{"formula": "(100) MoV8 surface", "sg": "I4/mmm", "case": "slab thickness = 8.9 Å", "xc": "HSE06", "density of states N(E) averaged over approximately EF ± 0.2 eV [states/eV per atom]": 0.722}
{"formula": "Al2GaN3", "sg": "C2/m", "case": "oxygen substitutional on nitrogen (site 1 of 4), 1 out of 18", "xc": "r²SCAN", "calculated largest energy gap near the Fermi level [eV]": 3.420, "calculated HOMO-LUMO energy gap ΔEHL [eV]": 0.000, "measured": "Al2GaN3 (alloy, P63mc): band gap = 4.87 eV (film, optical transmittance and reflectance)"}
{"formula": "IrInO4", "sg": "P2/c", "case": "neutral Ir vacancy, 24-atom cell", "xc": "r²SCAN", "density of states N(E) averaged over approximately EF ± 0.4 eV [states/eV per atom]": 0.654}
{"formula": "CdZnSSe", "sg": "Pmn21", "case": "(100) surface, 4.0 Å film", "xc": "HISS", "calculated band gap [eV]": 3.90, "measured": "Cd0.5Zn0.5S0.5Se0.5 (wurtzite, P63mc): band gap = 2.43 eV (film, 300 K, optical transmission)"}
{"formula": "AlB2-type yttrium diboride", "case": "aluminum substitutional on boron, 1 out of 16", "xc": "r²SCAN", "ΔE_sub [eV]": 1.74}
{"formula": "TaZr2Se2S3Te", "sg": "Cm", "xc": "r2SCAN+D3(BJ)", "B0 [GPa]": 34}
{"formula": "(110) WV3 surface", "sg": "Fm-3m", "case": "slab thickness = 4.3 Å", "xc": "LDA+SOC", "calculated band gap [eV]": 0.00}
{"formula": "ZnMgCu4Au2", "sg": "C222", "xc": "OFR2", "mean atomic volume [Å³/atom]": 13.7}